Computed values

formula; space group; system; method; result; lab value
HfFeNiSi2; I-4m2, no. 119; -; PBEsol; heat of formation -0.76 eV/atom; -
InAl2N3; P-3m1, no. 164; uniaxially strained by +2% along [1-100]; PBEsol; average volume per atom 9.8 Å3/atom; -
cubic trivanadium silicide; -; uniaxially strained by +1.6% along [111]; r2SCAN; average volume per atom 12.9 Å3/atom; unstrained V3Si (Pm-3n): volume = 13.30 Å³/atom (diffraction)
CaGa2SiN4; I-42m, no. 121; -; r2SCAN; conduction-band effective mass 0.24 m_e; -